{"formula": "AcAlF6", "sg": "R-3m", "case": "at 8 GPa", "xc": "PBEsol", "static dielectric constant": 9.6}
{"formula": "Be2Si2P3Bi", "sg": "C2, No. 5", "xc": "N12", "remark": "doubtful", "static dielectric constant": 12.8}
{"formula": "Li2SiS3", "sg": "Cmc21, No. 36", "case": "at 8 GPa", "xc": "PBEsol", "static dielectric constant": 6.8}
{"formula": "MgAl2Se4", "sg": "I-42m", "case": "+3% biaxial strain in the (001) plane", "xc": "r2SCAN", "static dielectric constant": 7.6}
{"formula": "Sr2RuH6", "sg": "Fm-3m, No. 225", "case": "+2% biaxial strain in the (001) plane", "xc": "r2SCAN", "static dielectric constant": 10.4}
{"formula": "BeNaAgSiSe4", "sg": "I-4", "case": "-2.4% uniaxial strain along [110], other dimensions held", "xc": "PBEsol", "static dielectric constant": 9.4}
{"formula": "MgY2O4", "sg": "Fd-3m, No. 227", "xc": "r²SCAN+D3(BJ)", "static dielectric constant": 12.4}
{"formula": "KYSe2", "sg": "P-3m1, No. 164", "xc": "r²SCAN+D3(BJ)", "static dielectric constant": 11.1}
{"formula": "NaAg3HfSe4", "sg": "P-43m", "xc": "PBEsol", "static dielectric constant": 7.3}
{"formula": "SnS2 (tin disulfide)", "sg": "Pna21, No. 33", "xc": "PBEsol", "static dielectric constant": 10.4, "experiment": "SnS2 (P-3m1): static permittivity 17.8 (in the basal plane)"}
{"formula": "Ir2SbAsSe2", "sg": "P21, No. 4", "xc": "r2SCAN", "static dielectric constant": 19.9}
{"formula": "Li2HgSiS3Se", "sg": "Cm, No. 8", "xc": "PBEsol", "static dielectric constant": 10.6}
{"formula": "ordered Cd0.5Zn0.5Te", "sg": "Pmc21, No. 26", "case": "+4.5% shear strain between [100] and [001]", "xc": "PBEsol", "remark": "doubtful", "static dielectric constant": 11.4}
{"formula": "KCa2TaO5", "sg": "Immm, No. 71", "xc": "r2SCAN", "static dielectric constant": 22.0}
{"formula": "K2YTlI6", "sg": "R3, No. 146", "xc": "PBEsol", "static dielectric constant": 8.7}
{"formula": "SrY2O4 (strontium yttrium oxide)", "sg": "Cmcm, No. 63", "xc": "PBEsol", "static dielectric constant": 19.5, "experiment": "SrY2O4 (Pnma): static permittivity 15.4 (polycrystal, microwave measurement at 11 GHz)"}